Computed values

Se₆Sn₂Ti (P-31m, trigonal)
functional: r2SCAN+D3(BJ)
mean atomic volume: 25.1 A^3/atom

Pb₃S₂Se₄Sn₃ (C2, monoclinic), (010)-plane biaxial strain: -1%
functional: r²SCAN
mean atomic volume: 27.5 A^3/atom

Br₄InNa₂Tl (P2/m, monoclinic)
functional: r2SCAN+SOC
mean atomic volume: 31.3 A^3/atom

ZrNiGe2 (P4/nmm)
functional: MACE-MPA-0 (machine-learned potential)
mean atomic volume: 16.4 A^3/atom

InB4NAs4 (R3m)
functional: r2SCAN+SOC
mean atomic volume: 14.2 A^3/atom

Nb5WC3 (P3m1)
functional: HSE06
mean atomic volume: 13.6 A^3/atom

O₂SZn₃ (Pm, monoclinic)
functional: r²SCAN
mean atomic volume: 14.1 A^3/atom

Mg₄S₂SeTe (P4mm, tetragonal)
functional: GGA-PBEsol
mean atomic volume: 20.4 A^3/atom

As₂BaCdSr (Cmc2₁, orthorhombic)
functional: r²SCAN
mean atomic volume: 30.6 A^3/atom

CuInSSe (I212121), -2.25% uniaxial strain along [001]
functional: HSE06
mean atomic volume: 23.0 A^3/atom

CrRu₃ (Pm-3m, cubic)
functional: r²SCAN
mean atomic volume: 13.1 A^3/atom

CuGa₂Pd (Fm-3m, cubic)
functional: r²SCAN
mean atomic volume: 14.0 A^3/atom

Ga₃Hf₂Ir₃Mg₃Ti (Imm2, orthorhombic), (001)-plane biaxial strain: +2.4%
functional: GGA-PBEsol
mean atomic volume: 15.8 A^3/atom

WN (Fm-3m)
functional: LDA
mean atomic volume: 9.8 A^3/atom
measured: WN (P-6m2): volume = 10.23 Å³/atom (diffraction)

Sc2AuIn (P4/mmm), at 1 GPa
functional: HISS
mean atomic volume: 20.8 A^3/atom

MgTiNi4 (F-43m)
functional: LDA
mean atomic volume: 11.9 A^3/atom

AlGa₂N₄Sc (P-4m2, tetragonal), (110)-plane biaxial strain: -2%
functional: r²SCAN
mean atomic volume: 11.7 A^3/atom

ZrTe2S6 (C2/m)
functional: PET-OMat-S+D3(BJ) (machine-learned potential)
mean atomic volume: 23.7 A^3/atom

In₄NP₂Sb (P3m1, trigonal)
functional: GGA-PBEsol
mean atomic volume: 24.7 A^3/atom

CsNaP₂Zn₂ (P-3m1, trigonal)
functional: GGA-PBEsol
mean atomic volume: 23.4 A^3/atom

BeS₄Zn₃ (P-43m, cubic)
functional: SevenNet-0 (machine-learned potential)
mean atomic volume: 18.6 A^3/atom

CaF2-type NiSi₂, (001)-plane biaxial strain: -1%
functional: MACE-MPA-0 (machine-learned potential)
mean atomic volume: 13.4 A^3/atom
measured: unstrained NiSi2 (Fm-3m): volume = 13.17 Å³/atom (diffraction)

As₂CoCuPd₂ (P-4m2, tetragonal)
functional: r²SCAN
mean atomic volume: 14.4 A^3/atom

Pt₂S₈Se₂Sn₃ (P3m1, trigonal), -1% uniaxial strain parallel to [11-20]
functional: r2SCAN+rVV10+SOC
mean atomic volume: 21.9 A^3/atom